First-principles data

We ran PET-MAD-S 1.6 (machine-learned potential) on YNbCu<sub>2</sub>Si<sub>4</sub> in P4mm, tetragonal and found that its shear modulus (Hill average) is 78.46 GPa, its Young's modulus (Hill average) is 192.9 GPa, its elastic constant C11 is 196.0 GPa, its elastic constant C12 is 83.30 GPa, its elastic constant C13 is 81.99 GPa and its elastic constant C33 is 183.9 GPa. We ran r2SCAN+rVV10 on HfZrSe<sub>4</sub> in C2/m, monoclinic (+1.5% biaxial strain in the (100) plane) and found that its energy relative to the unstrained cell is 4.929 meV/atom and its mean in-plane stress, positive in tension is 2.024 GPa. When unstrained MgF2 (P42/mnm) is measured, the band gap is 12.4 eV (reflectance). We ran PBE on rutile-type magnesium difluoride (-1% biaxial strain in the (001) plane) and found that its theoretical smallest direct gap is 6.923 eV. When ZrMoO<sub>5</sub> in Pm, monoclinic (+2% biaxial strain in the (010) plane, other dimensions held) is calculated with PBE (remark: doubtful), the mean electron mass is 0.73 m_e. We ran r2SCAN on Ta<sub>2</sub>AlGe in Immm, orthorhombic and found that its density is 11.55 g/cm³, its mean distance to the nearest neighbour is 2.692 Å, its lattice constant a is 3.468 Å, its lattice constant b is 4.589 Å, its lattice constant c is 8.335 Å and its mean distance from the Al site to its 4 nearest neighbours is 2.749 Å. We ran PBEsol on LiZnAuSn in F-43m, cubic and found that its lowest optical phonon at the zone centre (negative if imaginary) is 94.49 cm⁻¹. We ran GLLB-SC on GaAlP<sub>2</sub> in R3m, rhombohedral (-1.5% uniaxial strain along [1-100]) and found that its mean electron mass is 0.32 m_e. When LiMgP in P4/nmm, tetragonal is calculated with PBEsol (remark: doubtful), the density of states within about 0.2 eV of the Fermi level is 0.050 states/eV per atom. When WMoSTe<sub>3</sub> in P3m1, trigonal is calculated with LDA (remark: doubtful), the mean electron mass is 0.58 m_e. When Cd<sub>5</sub>Zn<sub>3</sub>Te<sub>8</sub> in Cm, monoclinic is calculated with PBE, the density is 5.547 g/cm³, the mean distance to the nearest neighbour is 2.741 Å, the lattice constant a is 29.82 Å, the lattice constant b is 4.545 Å, the lattice constant c is 7.890 Å and the β of the conventional cell is 95.17 °. We ran SevenNet-0 (machine-learned potential) on WNb<sub>2</sub> in Fmmm, orthorhombic (on the lattice of WMo2) (remark: without LO-TO splitting) and found that its top optical phonon is 230 cm-1. When Cu<sub>2</sub>NF in P-4m2, tetragonal (+1.5% biaxial strain in the (001) plane) is calculated with PBE, the lattice constant a is 2.985 Å, the lattice constant c is 5.544 Å, the density is 5.383 g/cm³, the mean distance to the nearest neighbour is 1.967 Å, the shortest distance from N to its first shell of neighbours is 1.891 Å and the longest distance from N to its first shell of neighbours is 1.891 Å.